{"formula": "Pd3Au8", "sg": "C2/m", "xc": "PBEsol", "V/N [Å³ per atom]": 16.2}
{"formula": "Rb2N2F", "sg": "C2/m", "xc": "PBEsol", "V/N [Å³ per atom]": 21.1}
{"formula": "Sb4Te3", "sg": "R-3m", "case": "-2.25% equibiaxial strain in (0001)", "measured": "unstrained Sb4Te3 (R-3m): volume 31.50 Å³/atom (293 K, diffraction)", "xc": "optPBE-vdW", "V/N [Å³ per atom]": 33.4}
{"formula": "CdSnO2", "sg": "Pmn21", "case": "uniaxially strained by +0.75% along [010]", "xc": "r2SCAN+rVV10", "V/N [Å³ per atom]": 15.5}
{"formula": "LaYMnRh2", "sg": "Pmmn", "xc": "SevenNet-l3i5 (machine-learned potential)", "V/N [Å³ per atom]": 21.3}
{"formula": "Hf3C2Sb", "sg": "P63/mmc", "xc": "SevenNet-l3i5 (machine-learned potential)", "V/N [Å³ per atom]": 16.0}
{"formula": "Mg3Nb6O11", "sg": "P-3m1", "case": "-0.75% biaxial strain in the (0001) plane", "measured": "unstrained Mg3Nb6O11 (P-3m1): volume 11.80 Å³/atom (diffraction)", "xc": "r²SCAN", "V/N [Å³ per atom]": 11.7}
{"formula": "Pd2Zn3", "sg": "P-3m1", "xc": "r²SCAN", "V/N [Å³ per atom]": 15.9}
{"formula": "Cs2CdPbO4", "sg": "P-1", "xc": "PBEsol", "V/N [Å³ per atom]": 17.6}
{"formula": "Mg2MnWO6", "sg": "P21/c", "case": "spins alternating (001) planes", "xc": "GAM", "V/N [Å³ per atom]": 11.2}
{"formula": "ordered GeS0.2Se0.4Te0.4", "sg": "R-3m", "case": "external pressure of 4 GPa", "xc": "PBEsol", "V/N [Å³ per atom]": 21.4}
{"formula": "ordered Cd0.625Hg0.375Se0.75Te0.25", "sg": "R3m", "case": "uniaxially strained by +1.5% along [1-100]", "xc": "Stillinger-Weber (force field)", "V/N [Å³ per atom]": 29.5}
{"formula": "In3AlNAs3", "sg": "P3m1", "case": "+2.4% equibiaxial strain in (0001)", "xc": "vdW-DF", "V/N [Å³ per atom]": 27.0}
{"formula": "In5AlNAs5", "sg": "Cm", "xc": "PET-OMat-S (machine-learned potential)", "V/N [Å³ per atom]": 25.8}
{"formula": "C4H8N2O2Se", "sg": "P-1", "case": "uniaxially strained by +3% along [010]", "xc": "PET-MAD-S 1.6+D3(BJ) (machine-learned potential)", "V/N [Å³ per atom]": 9.8}
{"formula": "Sc2RuPd", "sg": "Fm-3m", "xc": "optB86b-vdW", "V/N [Å³ per atom]": 16.8}